Simulation summary

Hf1 O8 Ti3 (space group Cmmm, #65) (-1.5% axial strain in the [010] direction) was studied in PET-OMat-S (machine-learned potential), where its mean atomic volume equals 11.1 Å3/atom.

Within LAK, Ca1 K1 Nb1 O6 W1 (space group F-43m, #216) (external pressure of 7.5 GPa) is found to have a mean density of states in a window of roughly ±0.2 eV centred on EF of 0.230 states/eV per atom.

Ge4 Pd3 Pt1 (space group Pm, #6) (-1% biaxial strain parallel to (001)) was studied in PBEsol, where its mean atomic volume equals 15.8 Å3/atom.

Experiment gives unstrained KTaO3 (Pm-3m) a band gap of 3.5 eV (powder, diffuse reflectance). Within HSE06, KTaO3 (space group Pm-3m) (-3.6% biaxial strain in the (001) plane) is found to have a computed Eg of 3.18 eV.

Within PET-OMat-S (machine-learned potential), KCuH3 (space group Pm-3m) is found to have a longitudinal wave velocity of the polycrystalline aggregate of 5.708 km s⁻¹, a transverse wave speed cT in a polycrystalline solid of 3.461 km s⁻¹ and a Debye temperature (elastic) of 522.9 K.

BaSrZr2O6 (space group Fm-3m) (at 16 GPa) was studied in vdW-DF, where its harmonic mean of the directional hole effective masses equals 1.177 m_0.

Within PET-OMat-S (machine-learned potential), Pb1 Sb1 (space group P4/mmm, #123) is found to have a lowest ω_opt(Γ) (< 0 if imaginary) of -26.15 1/cm.

Within LDA, B1 N2 Ru1 (space group P-6m2, #187) (remark: doubtful: it relaxed to a cell whose proportions differ from the given one's by over 8%) is found to have a computed Eg of 0.00 eV.

Within optB88-vdW, Al1 Bi2 Fe1 O6 (space group P4/mmm, #123) (external pressure of 3 GPa) (remark: doubtful) is found to have a highest spin moment of any atom of 1.372 Bohr magnetons.

Measurements on unstrained SnF2 (P212121) find a volume of 18.11 Å³/atom (diffraction). Within CHGNet 0.3.0 (machine-learned potential), SnF2 (space group P41212) (-1% biaxial strain in the (110) plane) is found to have a mean atomic volume of 18.4 Å3/atom.

Within MACE-MPA-0 (machine-learned potential), beta-NaFeO2-type MgSiN2 is found to have a formation enthalpy of -1.24 eV/atom.

AuCuSn2 (space group R-3) was studied in SCAN, where its computed Eg equals 0.00 eV.

CdHgMg2Se4 (space group Pmm2) was studied in RPBE, where its harmonic mean of the directional hole effective masses equals 0.303 m_0.

Within PBEsol, Hf1 O6 Sr2 Ti1 (space group Amm2, #38) (-1.5% axial strain in the [010] direction) is found to have a unit cell dimension a of 7.945 Å, a lattice parameter b of 5.610 Å, a c-axis lattice parameter of 5.765 Å, a crystallographic density Dx of 6.432 g/cm³, an avg. NN distance rNN of 2.072 Å and a smallest first-neighbour distance of strontium of 2.661 Å.

Within LDA (VWN), Bi1 Sb1 Te3 (space group R3m, #160) (remark: doubtful: the gap is so narrow that the bands may be crossed or inverted) is found to have a computed Eg of 0.05 eV.

Within PBEsol, a 2D form of Cl6 Co1 Cr1 (εxx = +4%, other strain components zero, x ∥ shortest lattice vector) is found to have a net magnetic moment μ of 0.38 μB per atom.

Experimentally, Ag (Fm-3m) has a longitudinal speed of sound of 3.686 km/s (298 K) and a transverse speed of sound of 1.61 km/s (polycrystal, 295 K). Experimentally, Ag (phase not stated) has a Debye temperature of 220 K (100 to 300 K, calorimetric, chosen to fit specific heat at 100-300 K). hexagonal close-packed Ag (relaxed from hcp) was studied in LDA, where its longitudinal wave velocity of the polycrystalline aggregate equals 4.104 km s⁻¹, its transverse wave speed cT in a polycrystalline solid equals 1.884 km s⁻¹ and its Debye temperature (elastic) equals 248.9 K.

As measured, unstrained WO3 (P21/c) has an electron mass of 0.9 m_e (298 K, approximate value). monoclinic WO3 (space group P21/c, #14) (+1.5% biaxial strain parallel to (001)) was studied in PBE (remark: doubtful), where its electron effective mass equals 0.36 m_0.

Within PBEsol, Ag6 Lu1 Y1 (space group R-3m, #166) is found to have a formation enthalpy of -0.22 eV/atom.

Within SCAN, Mo1 O6 W1 (space group P4mm, #99) (biaxially strained by -1.5% in the (001) plane, cell otherwise fixed) is found to have a computed direct band gap of 0.448 eV.

Within PBE, Ba2BiTaO6 (space group Pmm2) (+3% biaxial strain in the (100) plane) is found to have a longest Bi–neighbour distance in the first coordination sphere of 2.528 Å and an out-of-plane strain ε⊥ for the (100) orientation of -1.195 %.

Within mBJ, Cd3 In2 O8 Sn1 (space group Cm, #8) is found to have an electron effective mass of 0.29 m_0.

B1 P1 S4 (space group I222, #23) was studied in r2SCAN+D3(BJ) (remark: without LO-TO splitting), where its highest Γ-point phonon frequency equals 736 1/cm.

Within rev-vdW-DF2, Cu1 O4 Sn3 (space group P4mm, #99) (external pressure of 6 GPa) is found to have a mean atomic volume of 14.8 Å3/atom.

Fe1 Mn1 Pd9 Pt1 (space group P3m1, #156) was studied in PET-OMat-S (machine-learned potential), where its formation enthalpy equals -0.14 eV/atom.

Co1 Ge1 Pt1 Si1 (space group P21, #4) (+2.4% axial strain in the [100] direction) was studied in PBE, where its mean atomic volume equals 13.9 Å3/atom.

Al2 N5 Sc3 (space group I4/mmm, #139) was studied in LDA, where its computed Eg equals 0.16 eV.

A 2D form of S1 Se1 W1 (biaxial in-plane strain ε = -2%) was studied in PBE+SOC, where its computed Eg equals 1.39 eV.

In the lab, Co (Im-3m) shows an ordered moment of 1.7 μB (film, for Co). Co (space group Im-3m) was studied in LDA, where its mean density of states in a window of roughly ±0.2 eV centred on EF equals 1.565 states/eV per atom, its mean magnitude of the group velocity on the Fermi surface equals 2.963 10⁵ m/s, its spin polarization near EF equals -81.31 % and its highest spin moment of any atom equals 1.724 Bohr magnetons.

In experiments on unstrained SiC (3-layer polytype, F-43m), the highest zone-centre phonon is 795 cm⁻¹ (Raman). Within r2SCAN, wurtzite SiC (-0.75% biaxial strain parallel to (0001)) (remark: without LO-TO splitting) is found to have a highest Γ-point phonon frequency of 854 1/cm.

Mo7 Nb1 (space group Im-3m, #229) was studied in PBE, where its mean density of states in a window of roughly ±0.2 eV centred on EF equals 0.582 states/eV per atom.

Within PBEsol, Zr2Si4CGe5 (space group P3m1) is found to have a crystallographic density Dx of 4.799 g/cm³, an avg. NN distance rNN of 2.309 Å, a unit cell dimension a of 3.491 Å, a c-axis lattice parameter of 21.96 Å and an average Zr-site bond length (first coordination sphere) of 2.656 Å.